DFT results

Task: estimate the SevenNet-0 (machine-learned potential) result for Mn14FeAl (Amm2).
Answer: volume 11.0 Å³/atom

Q: What does SevenNet-l3i5+D3(BJ) (machine-learned potential) give for C6Cl4S4 (P21/c) (remark: doubtful: it relaxed to a cell whose proportions differ from the given one's by over 8%)?
A: The volume is 19.4 Å³/atom.

Q: What does LDA give for MnAl₂Ge (Cmcm) (no spin)?
A: The volume is 14.1 Å³/atom.

Q: What does r2SCAN give for KBaI2Br (Pmmm) (at 1.5 GPa, started as Pmmm)?
A: The volume is 47.0 Å³/atom.

Task: estimate the r2SCAN result for Ag₃Be₂F₇ (I4/mmm) (at 16 GPa).
Answer: volume 9.4 Å³/atom

Q: What does r2SCAN+rVV10 give for BaPbO₂ (P4/mmm)?
A: The volume is 19.2 Å³/atom.

Task: estimate the PBEsol result for SrPtP6 (C2/m).
Answer: volume 20.8 Å³/atom

Task: estimate the r2SCAN result for Li₂RuO₃ (lithium ruthenate) (C2/m) (C2 order with 50% unlike pairs).
Answer: volume 8.5 Å³/atom

Q: What does PBEsol give for Ir₅Pt₃ (I4̄m2)?
A: The volume is 14.4 Å³/atom.

Q: What does PBEsol give for Au₈Ba₂Bi₃As (Pm)?
A: The volume is 23.9 Å³/atom.

Task: estimate the MACE-MPA-0 (machine-learned potential) result for Zn₆Te₅O (I222).
Answer: volume 23.4 Å³/atom

Task: estimate the MACE-MPA-0 (machine-learned potential) result for Ge₆SSeTe₄ (P3̄m1).
Answer: volume 25.1 Å³/atom

Q: What does r2SCAN give for TiZnAl (P6₃/mmc) (-1% uniaxial strain along [1-100])?
A: The volume is 15.2 Å³/atom.

Task: estimate the r2SCAN+D3(BJ) result for TiSnPtS₆ (R3).
Answer: volume 20.7 Å³/atom

Q: What does PET-OMat-S (machine-learned potential) give for LuScTe₂ (P3̄m1)?
A: The volume is 26.6 Å³/atom.

Q: What does MACE-MPA-0 (machine-learned potential) give for CrIn (P4/nmm) (remark: not the ground state)?
A: The volume is 18.7 Å³/atom.

Task: estimate the PBEsol result for W₄Ir₂PtAg (Pmm2) (+0.5% biaxial strain in the (001) plane).
Answer: volume 15.1 Å³/atom

Task: estimate the N12 result for La₂PtAs₂ (P6₃/mmc) (+1.5% biaxial strain in the (0001) plane).
Answer: volume 24.8 Å³/atom

Task: estimate the MACE-MPA-0 (machine-learned potential) result for Ni3RhPt2 (P3m1).
Answer: volume 13.4 Å³/atom

Q: What does r2SCAN give for Y₃ScO₆ (R3̄)?
A: The volume is 14.1 Å³/atom.

Task: estimate the MACE-MPA-0 (machine-learned potential) result for CsMoBr₆ (R3̄m).
Answer: volume 38.1 Å³/atom

Q: What does PET-OMat-S+D3(BJ) (machine-learned potential) give for C₈H₉NSe (P1̄) (+0.75% biaxial strain in the (001) plane) (remark: doubtful: the cell isn't fully relaxed)?
A: The volume is 10.2 Å³/atom.

Q: What does MACE-MPA-0 (machine-learned potential) give for lacunar spinel Nb₄GaS₈?
A: The volume is 19.9 Å³/atom.
Measurements on it find a volume of 19.14 Å³/atom (293 K, diffraction).

Task: estimate the r2SCAN+rVV10 result for PbGeTe₆ (P4/mmm).
Answer: volume 31.3 Å³/atom